Task: estimate the revTPSS result for InZrSc₂ (space group P4/mmm).
Answer: density of states within about 0.2 eV of the Fermi level 0.943 states/eV per atom and mean Fermi velocity 2.958 10⁵ m/s

Q: What does vdW-DF-cx give for platinum disulfide (space group R-3m) (-3.6% biaxial strain in the (0001) plane)?
A: The calculated smallest direct gap is 1.050 eV.

Task: estimate the hybrid DFT (HSE06) result for Ti2GeN (space group P63/mmc).
Answer: lowest optical phonon at the zone centre (negative if imaginary) 98.20 cm⁻¹

Task: estimate the hybrid DFT (HSE06) result for PtRuSc₂ (space group P4/mmm).
Answer: calculated band gap 0.00 eV

Q: What does LC-ωPBE give for Cs2RbMg3H9 (space group R-3m) (-3% uniaxial strain along [11-20])?
A: The calculated smallest direct gap is 9.702 eV, the energy relative to the unstrained cell is 2.332 meV/atom and the uniaxial stress, positive in tension is -1.583 GPa.

Task: estimate the DFT (PBEsol) result for TaPbO₃ (space group Pm-3m) (remark: without LO-TO splitting).
Answer: top optical phonon 557 cm-1

Task: estimate the DFT (PBEsol) result for PtRhTi (space group P6₃/mmc).
Answer: bulk modulus 240 GPa

Q: What does WC give for MgCdSeS (space group P1)?
A: The energy of mixing from MgCdS2 and MgCdSe2 in the P1 structure is -2.378 meV/atom.

Task: estimate the DFT (r2SCAN) result for SrSnS2 (space group P4/mmm).
Answer: volume 26.1 Å³/atom

Task: estimate the TASK result for Ni₂PdMoGe₂ (space group P4mm) (-1.5% uniaxial strain along [001], other dimensions held).
Answer: density of states within about 0.2 eV of the Fermi level 0.735 states/eV per atom

Task: estimate the MACE-MPA-0 (machine-learned potential) result for AlCo₂Mn (space group Fm-3m) (+1.6% biaxial strain in the (001) plane).
Answer: volume 11.9 Å³/atom

Q: What does B3PW91 give for ZnCu₂SiSe₂Te₂ (space group C2)?
A: The calculated smallest direct gap is 1.618 eV.

Q: What does DFT (PBEsol) give for ScNb2Mn3 (space group P4/mmm) (remark: without LO-TO splitting)?
A: The top optical phonon is 269 cm-1.

Q: What does DFT (r2SCAN) give for MnFePtAl (space group F-43m) (remark: doubtful: the run may have ended in a false, metastable or unconverged electronic or spin state; without LO-TO splitting)?
A: The top optical phonon is 295 cm-1.

Task: estimate the hybrid DFT (HSE06) result for PbTl₂ICl₃ (space group Cm).
Answer: mean electron mass 0.76 m_e

Task: estimate the TPSS result for ZnCdSi₂As₄ (space group I-4).
Answer: mean electron mass 0.08 m_e

Q: What does HSE03 give for ZnRu₂V (space group P4/mmm) (-1.5% uniaxial strain along [110], other dimensions held)?
A: The calculated band gap is 0.00 eV.

Q: What does DFT (r2SCAN) give for CaHgO2 (space group R-3m) (+1.5% uniaxial strain along [11-20])?
A: The calculated smallest direct gap is 3.304 eV.

Task: estimate the PBEsol+DMFT result for AlNi₂Er₂ (space group Immm).
Answer: largest lasting moment of a d shell in the paramagnet 0.044 μB, largest instantaneous moment of a d shell 1.006 μB and mass enhancement of the quasiparticles 1.135

Q: What does MS-B86bl give for SnMgPd (space group F-43m)?
A: The energy of formation is -0.59 eV/atom.

Task: estimate the r²SCAN+D3(BJ) result for WSSe (space group P3m1).
Answer: calculated smallest direct gap 1.300 eV
When WSSe (alloy, P63/mmc) is measured, the optical gap is 1.77 eV (1 layer, micro-photoluminescence peak).

Q: What does MACE-MPA-0 (machine-learned potential) give for Mo₅Sc (space group C2/m)?
A: The volume is 16.4 Å³/atom.

Task: estimate the hybrid DFT (HSE06) result for zircon-type LuVO4 (space group I41/amd).
Answer: calculated band gap 4.59 eV
In experiments on it, the band gap is 3.8 eV (single crystal).

Q: What does DFT (r2SCAN) give for Ni₂LiP₂ (space group I4/mmm)?
A: The density of states within about 0.2 eV of the Fermi level is 0.494 states/eV per atom.